First-principles data

Task: estimate the DFT (PBEsol) result for AgCuAu [I4mm] (at 16 GPa).
Answer: mean density of states in a window of roughly ±0.2 eV centred on EF 0.263 states/eV per atom and average Fermi velocity 10.66 10⁵ m/s

Task: estimate the optB88-vdW result for MoRe3O12 [P4/mmm, tetragonal].
Answer: mean density of states in a window of roughly ±0.4 eV centred on EF 0.196 states/eV per atom

Q: What does DFT (PBEsol) give for a free-standing 2D crystal of WTe2?
A: The work function Φ is 4.5 eV.

Q: What does PET-OMat-S (machine-learned potential) give for chalcopyrite CuGaSe2 [I-42d] (+1.5% biaxial strain in the (001) plane)?
A: The strain energy is 2.311 meV/atom and the average in-plane stress (tensile positive) is 1.090 GPa.

In experiments on unstrained Nb2O5 (C2/c), the volume is 11.91 Å³/atom (diffraction).
Q: What does DFT (PBE) give for Nb2O5 [Cmmm] (+0.8% uniaxial strain along [100])?
A: The volume per atom is 14 Å^3/atom.

Q: What does MACE-MPA-0 (machine-learned potential) give for Al3Ag2Co [P3m1, trigonal]?
A: The elastic stiffness coefficient c44 is 32.61 GPa, the Poisson's ratio from the Hill-averaged bulk and shear moduli is 0.336, the longitudinal acoustic velocity (polycrystalline average) is 4.849 km s⁻¹, the transverse sound velocity vt of the polycrystalline aggregate is 2.408 km s⁻¹ and the θD^el is 324.6 K.

Q: What does GLLB-SC give for SnBaCl4 [R-3m, rhombohedral] (remark: doubtful)?
A: The electron effective mass m* is 0.92 m₀.

Experiment gives PbS (Fm-3m) at ambient pressure a volume of 26.06 Å³/atom (250 K, diffraction).
Q: What does MACE-MPA-0 (machine-learned potential) give for B1 PbS (pressurized to 3 GPa)?
A: The volume per atom is 26 Å^3/atom.

Task: estimate the r2SCAN+D3(BJ) result for a free-standing 2D crystal of InBi2SbS6 (remark: doubtful).
Answer: electron affinity (EA) 4.7 eV

Q: What does DFT (PBE) give for Co7Mo6 [R-3m, rhombohedral]?
A: The mean density of states in a window of roughly ±0.4 eV centred on EF is 1.163 states/eV per atom, the spin polarisation near the Fermi level is -5.45 % and the maximum site-projected spin moment is 1.017 μB.

Task: estimate the DFT (PBE) result for Mo2RhNiAl4 [R-3m].
Answer: ΔHf -0.3 eV per atom

Q: What does rev-vdW-DF2 give for ordered Ge0.5Sn0.5O [P4/nmm, tetragonal] (pressurized to 4 GPa)?
A: The lattice parameter a is 3.686 Å, the lattice parameter c is 8.664 Å, the theoretical density is 6.303 g/cm3, the mean nearest-neighbour distance is 2.123 Å, the shortest O–neighbor distance in the first coordination shell is 2.097 Å and the maximum first-shell O–neighbour separation r_max is 2.198 Å.

Q: What does DFT-LDA give for Sr2TiMnO6 [P4/mmm] (remark: not the ground state; doubtful)?
A: The mean density of states in a window of roughly ±0.2 eV centred on EF is 0.115 states/eV per atom and the spin polarisation near the Fermi level is 87.73 %.

Task: estimate the r2SCAN meta-GGA result for ordered Al0.5In0.5N [Cm, monoclinic].
Answer: lattice parameter a 12.12 Å, cell length b 3.305 Å, lattice parameter c 5.782 Å, theoretical density 5.500 g/cm3, mean nearest-neighbour distance 1.958 Å and β (conventional cell) 117.7 °

Task: estimate the r2SCAN meta-GGA result for Al3B5N8 [Pmm2, orthorhombic] (pressurized to 6 GPa).
Answer: calculated E_gap 4.1 eV

Q: What does r2SCAN+rVV10 give for AlGaNP [P3m1, trigonal] (in the unit cell of GaAlNAs)?
A: The calculated E_gap is 0.0 eV.

Experimentally, V2O3 (phase not stated) has a band gap of 0.66 eV (low-temperature insulating phase).
Q: What does r2SCAN meta-GGA give for V2O3 [R-3m]?
A: The calculated E_gap is 0.0 eV.

As measured, unstrained Ag2Se (P212121) has a volume of 19.80 Å³/atom (diffraction).
Q: What does DFT (PBE) give for Ag2Se [Fm-3m, cubic] ((001) in-plane biaxial strain of -1.2%)?
A: The volume per atom is 22 Å^3/atom.

Q: What does DFT (PBE) give for NiSr2TeO6 [I4/m, tetragonal] (uniaxial strain ε = +0.5% along [001]) (remark: not the ground state)?
A: The net magnetization is 0.2 μ_B/atom.

Q: What does DFT (PBE) give for ordered Ge1.5Sn1.5N4 [P-6, hexagonal] ((0001) in-plane biaxial strain of -1.2%)?
A: The strain along the (0001) plane normal is 0.350 %.

Task: estimate the DFT-LDA result for Ca3NSb [Pm-3m, cubic].
Answer: Poisson's ratio from the Hill-averaged bulk and shear moduli 0.175, longitudinal acoustic velocity (polycrystalline average) 6.035 km s⁻¹, transverse sound velocity vt of the polycrystalline aggregate 3.787 km s⁻¹ and θD^el 446.8 K

Q: What does GW (G0W0 from LDA) give for SnBr4 [P-43m, cubic]?
A: The calculated Eg (direct) is 3.934 eV.

Q: What does DFT (PBEsol) give for Ti2ZrN3 [Cmmm, orthorhombic]?
A: The volume per atom is 10 Å^3/atom.

Q: What does DFT (PBE) give for ThCr2Si2-type BaRh2As2 [I4/mmm]?
A: The mean density of states in a window of roughly ±0.2 eV centred on EF is 0.645 states/eV per atom.